Calculated properties

r²SCAN run on Ca2Zn6SiGe (space group Amm2) finished: cell volume per atom = 18.3 A^3/atom
BEEF-vdW run on C3H12GaN (space group R3m) finished: cell volume per atom = 10.5 A^3/atom; vs measured: volume = 9.78 Å³/atom (150 K, diffraction)